Computed values

YF3 (P63/m) | r²SCAN | volume: 13.3 Å³/atom [experiment: YF3 (Pnma): volume 11.95 Å³/atom (diffraction)]
fluorite PaO₂ | PBEsol + SOC | superconducting gap: 0.025 meV | London penetration depth: 81 nm | coherence length: 1200 nm | Sommerfeld coefficient with phonon enhancement: 10 mJ/(K² mol of formula units) | states of both spins at Fermi level: 1.10 per eV per atom | plasma energy: 2.8 eV
KYW2O8 (C2/c), at 600 K | r²SCAN | frequency below which heat is carried (50%): 58 cm-1 | frequency below which heat is carried (90%): 430 cm-1
Zn2CrN3 (Cmc21) | r²SCAN | rms displacement at 298 K (Zn, a): 0.079 Å | rms displacement at 298 K (Zn, b): 0.079 Å | rms displacement at 298 K (Zn, c): 0.081 Å | rms displacement at 298 K (Cr, a): 0.059 Å | rms displacement at 298 K (Cr, b): 0.061 Å | rms displacement at 298 K (Cr, c): 0.062 Å
Bi₃SbO₇ (P1̄), n-type carriers | r2SCAN + SOC | Seebeck coefficient at 300 K (doping 1e+18 per cm³): -558 μV/K | Seebeck coefficient at 300 K (doping 1e+19 per cm³): -362 μV/K | Seebeck coefficient at 300 K (doping 1e+20 per cm³): -177 μV/K | Seebeck coefficient at 300 K (doping 1e+21 per cm³): -48 μV/K
K₂MoO₂(P₂O₇) (C2/c), at 300 K | r²SCAN | frequency below which heat is carried (50%): 40 cm-1 | frequency below which heat is carried (90%): 221 cm-1
AuGaSe₂ (Cc), at 300 K | r2SCAN+rVV10 | lattice thermal conductivity (a): 1.4 W/(m K) | lattice thermal conductivity (b): 0.89 W/(m K) | lattice thermal conductivity (c): 0.96 W/(m K)
ordered Mg₀.₅Zn₀.₅S (Pna2₁), at 600 K | r²SCAN | median free path (heat carriers): 74 nm | median speed (heat carriers): 2.7 km/s | median lifetime (heat carriers): 24 ps
ZnIn₂Se₃S (P1) | r2SCAN+rVV10 and r2SCAN (remark: signs depend on the cell's orientation) | piezoelectric strain coefficient (d31): 2.3 pC/N | piezoelectric strain coefficient (d32): -1.7 pC/N | piezoelectric strain coefficient (d33): -0.5 pC/N | piezoelectric strain coefficient (d34): 0.7 pC/N | piezoelectric strain coefficient (d35): 0.3 pC/N | piezoelectric strain coefficient (d36): 8.2 pC/N
ZnMnIn₄S₈ (Cm) | r2SCAN+rVV10 and PBEsol+U | elastic constant (C44): 27.9 GPa | elastic constant (C55): 13.7 GPa | elastic constant (C66): 12.0 GPa | elastic constant (C15): 0.9 GPa | elastic constant (C25): 1.7 GPa | elastic constant (C35): -7.9 GPa
Ba₃Sr₃NbO₈ (R3̄m), at 300 K | r²SCAN (remark: metallic, and in good metals electrons carry most of the heat; the lattice part leaves out scattering by electrons, so may be too high) | lattice thermal conductivity: 1.4 W/(m K) | isotopically pure lattice thermal conductivity: 1.4 W/(m K) | lattice thermal conductivity in 100 nm grains: 1.2 W/(m K) | lattice thermal diffusivity: 0.72 mm²/s | isochoric heat capacity: 1.92 MJ/(m³ K) | heat capacity weighted anharmonic linewidth percent of frequency: 6.2
CaSnIrO₆ (P3̄1c), at 600 K | r²SCAN | frequency below which heat is carried in 100 nm grains (50%): 75 cm-1 | frequency below which heat is carried in 100 nm grains (90%): 181 cm-1